How well do first-principles methods describe (NH4)2C6O8N6 (C2/m)?

Volume. Measurements give 9.69 Å³/atom (294 K, diffraction). Calculations give 9.15 Å³/atom with r2SCAN+rVV10, 9.601 Å³/atom with HSE06+D3, 9.413 Å³/atom with PET-OMAD-S+D3(BJ) (machine-learned potential), 9.341 Å³/atom with r2SCAN+D3(BJ) and 9.498 Å³/atom with rVV10.